chalcopyrite CuInS2 (I-42d, tetragonal), P = 1.5 GPa by r2SCAN -> volume per atom 20.8 Å^3/atom; vs experimental value: CuInS2 (I-42d) at ambient pressure: volume = 21.20 Å³/atom (diffraction)